Simulation summary

r²SCAN+D3(BJ) gives wurtzite zinc telluride a computed smallest direct gap of 1.921 eV. In experiments on ZnTe (P63mc), the band gap is 2.3 eV (nanostructure, micro-photoluminescence of single nanowires at room temperature).
HSE06 hybrid DFT predicts that MgAu2SnSSe3 [Cm] has a computed smallest direct gap of 0.683 eV and a hole conductivity effective mass (directional harmonic mean) of 0.210 m_e.
SevenNet-0 (machine-learned potential) gives BaZn2GeAs [I4mm, No. 107] a formation energy of -0.5 eV/atom.
HSE06 hybrid DFT predicts that In2Al4N5P [P3m1, No. 156] (remark: without LO-TO splitting) has a highest phonon wavenumber at q = 0 (without LO–TO splitting) of 818 cm⁻¹.